C10H10Br8N2Sn (P-1): theory against experiment

Volume
- calculated, r²SCAN+rVV10: 15.9 Å³/atom
- experiment: 16.66 Å³/atom (293 K, diffraction)